Formula  Symmetry  Case  experiment  Functional  Remark  Result
tetragonal Cs<sub>2</sub>InBr<sub>5</sub>  P4/mmm  -  -  PBEsol+D3(BJ)  -  volume 37.0 Å³/atom
tetragonal SrAl<sub>2</sub>Te<sub>4</sub>  P4/nbm  biaxially strained by -3% in the (110) plane  -  DFT (PBEsol)  -  lowest optical phonon at the zone centre (negative if imaginary) 37.10 cm⁻¹
orthorhombic MgAg<sub>2</sub>SiSe<sub>4</sub>  Pmn2<sub>1</sub>  -  -  AM05  -  volume 25.4 Å³/atom
monoclinic NaAlSnTe<sub>2</sub>Se<sub>2</sub>  C2  -  -  MS1  -  computed band gap 1.96 eV
rhombohedral AgNCO  R-3  under an applied pressure of 4 GPa  AgNCO (R-3) at ambient pressure: volume = 16.27 Å³/atom (diffraction)  r2SCAN+SOC  -  volume 14.6 Å³/atom
tetragonal AlB<sub>4</sub>N<sub>5</sub>  I-4  biaxially strained by +3% in the (001) plane  -  HSE06 hybrid DFT  -  computed band gap 4.94 eV
orthorhombic Cd<sub>3</sub>ZnTe<sub>3</sub>S  Pmm2  uniaxial [001] strain of +2%  -  DD-RSH-CAM+SOC  -  computed smallest direct gap 1.329 eV
hexagonal ZrNbRuC  P6<sub>3</sub>mc  -  -  r2SCAN meta-GGA  -  formation energy -0.50 eV/atom
hexagonal CaZnGe  P6<sub>3</sub>/mmc  -  -  GAM  doubtful: it relaxed to a cell whose proportions differ from the given one's by over 8%  density of states within about 0.2 eV of the Fermi level 0.231 states/eV per atom
monoclinic Ba<sub>3</sub>SrAg<sub>4</sub>Se<sub>6</sub>  Cm  biaxially strained by -1% in the (100) plane  -  B3PW91  -  computed smallest direct gap 2.320 eV
tetragonal Ba<sub>2</sub>CrO<sub>4</sub>  I4/mmm  with the lattice vectors of Ba<sub>2</sub>MoO<sub>4</sub>  -  PBEsol+DMFT  -  largest lasting moment of a d shell in the paramagnet 1.970 μB; largest instantaneous moment of a d shell 2.355 μB; mass enhancement of the quasiparticles 3.793
orthorhombic RuCoAl  Cmcm  -  -  DFT (PBEsol)  without LO-TO splitting  highest zone-center phonon frequency 416 cm-1
tetragonal SnGe<sub>4</sub>C  I-4m2  biaxially strained by +1.5% in the (001) plane  -  DFT (PBEsol)  doubtful: the average over energy may be far from the value at the Fermi level itself, and can even change the other way  density of states within about 0.2 eV of the Fermi level 0.245 states/eV per atom
Hf2GaAl3  R-3m  -  -  r2SCAN meta-GGA  -  formation energy -0.51 eV/atom
hexagonal RbBrF<sub>2</sub>  P6<sub>3</sub>/mmc  biaxially strained by -1% in the (0001) plane  -  DFT (PBEsol)  -  computed smallest direct gap 2.751 eV
rhombohedral Ba<sub>3</sub>SnS<sub>4</sub>O  R3m  -  -  DFT (PBEsol)  -  static dielectric constant 11.8